* Sr2HfZrO6 (strontium hafnium zirconium oxide) (P4/mmm): HSE06 hybrid DFT theoretical E_gap 4.96 eV
* MgCd4O5 (Cm): DFT (PBEsol) minimum distance from Mg to its nearest neighbors 1.972 Å, longest Mg–X distance (X = first-shell neighbor) 2.010 Å
* cubic perovskite TiBaO3: DFT (PBEsol) VRH shear modulus G 116.8 GPa, Young's modulus E in the Hill approximation 287.9 GPa, stiffness matrix element C11 315.7 GPa, stiffness matrix element C12 110.8 GPa, stiffness matrix element C44 127.5 GPa; vs lab value: Young's modulus 120 GPa (cubic, ceramic, above Tc), C11 214 GPa (cubic), C12 140 GPa (cubic), C44 119 GPa (cubic); TiBaO3 (P4mm): shear modulus 38 GPa (ceramic, 298 K, about 99% dense, ultrasonic)
* ZrNbSi2 (zirconium niobium silicide) (Pmmm), at 7.5 GPa: DFT (PBEsol) lowest zone-center optical phonon frequency (negative if imaginary) 64.63 cm-1
* Nb5Si3 (niobium silicide) (P63/mcm), -1% (11-20) biaxial strain: DFT-LDA (remark: doubtful: the average over energy may be far from the value at the Fermi level itself, and can even change the other way) electronic density of states near the Fermi level (within about 0.4 eV) 0.691 states/eV per atom
* BaPbZr2O6 (barium lead zirconium oxide) (P4/mmm): DFT (PBEsol) E_form -2.93 eV per atom
* Hf3Co4Ni2Si6 (hafnium cobalt nickel silicide) (F222), +1% (001) biaxial strain: DFT (PBEsol) longest Si–X distance (X = first-shell neighbor) 2.332 Å, ε_zz (z normal to the (001) plane) -0.695 %
* HfTaNbC3 (hafnium tantalum niobium carbide) (P-3m1), P-3m1 configuration, 33% heteroatomic pairs: DFT (PBEsol) (remark: doubtful: it includes the strain energy of another functional's geometry) energy difference ΔE with respect to the P3m1 ordered configuration 2.158 meV per atom
* ordered Ge2.5Si0.5N4 (I-4), -4.5% (100) biaxial strain: DFT (PBE) theoretical E_gap 2.39 eV
* ordered Si0.5Ge0.5 (Pmna): r2SCAN meta-GGA unit-cell parameter a 3.925 Å, cell length b 7.850 Å, c 5.546 Å, density ρ 3.915 g/cm^3, mean nearest-neighbour distance 2.380 Å, minimum distance from Si to its nearest neighbors 2.358 Å
* ordered Sn0.2Si0.8C (R3m), uniaxial [0001] strain of -1.6%: DFT (PBE) unit-cell parameter a 3.198 Å, c 38.81 Å, density ρ 4.218 g/cm^3, mean nearest-neighbour distance 1.895 Å, minimum distance from Si to its nearest neighbors 1.841 Å, longest Si–X distance (X = first-shell neighbor) 1.941 Å
* ordered Ta1.5Nb0.5O5 (Pm): RPBE (remark: doubtful: it includes the strain energy of another functional's geometry) E_form -2.65 eV per atom
* WTaCN (Cm): DFT-LDA D(E_F) 0.101 states/eV per atom
* LuTaO4 (P-4m2): DFT (PBEsol) (remark: doubtful) conduction-band effective mass 0.65 m₀
* ScSi2TaO8 (I-4m2), +0.75% (110) biaxial strain: r²SCANh theoretical E_gap 5.00 eV
* c-BAs: GFN1-xTB (tight binding) theoretical E_gap 1.25 eV; vs lab value: band gap 1.82 eV (cubic (zinc blende), single crystal, 300 K, UV-visible absorption)
* Ba2Sb (barium antimonide) (I4/mmm): PW91 mean atomic volume 43.0 Å³ per atom
* ordered Sc0.5In0.5N (P4/mmm): PBE+D3(BJ)-ATM (remark: without LO-TO splitting) highest Γ-point phonon frequency 509 cm-1
* ordered PbS0.5Se0.5 (P4/nmm): DFT-LDA (remark: without LO-TO splitting) highest Γ-point phonon frequency 190 cm-1
* Mo5Ag intermetallic (P2/m): EAM (force field) (remark: without LO-TO splitting) highest Γ-point phonon frequency 271 cm-1
* LiTaO3 (lithium tantalum oxide) (Pnma): SevenNet-l3i5 (machine-learned potential) E_form -2.60 eV per atom; vs lab value: LiTaO3 (rhombohedral, R3c): formation enthalpy -1416 kJ/mol (powder, 298 K, oxide melt solution calorimetry with thermochemical cycle)
* RuIrCuAl intermetallic (P4mm): DFT (PBEsol) basal-plane ρλ 7.533 10⁻¹⁶ Ω m², c-axis resistivity–mean free path product 22.10 10⁻¹⁶ Ω m²
* In2GaSb3 (indium gallium antimonide) (Cc): SevenNet-0 (machine-learned potential) bulk modulus B_0 37 GPa
* NaLiTa2O6 (sodium lithium tantalum oxide) (R3), uniaxial [11-20] strain of -3%: DFT (PBEsol) theoretical E_gap 3.25 eV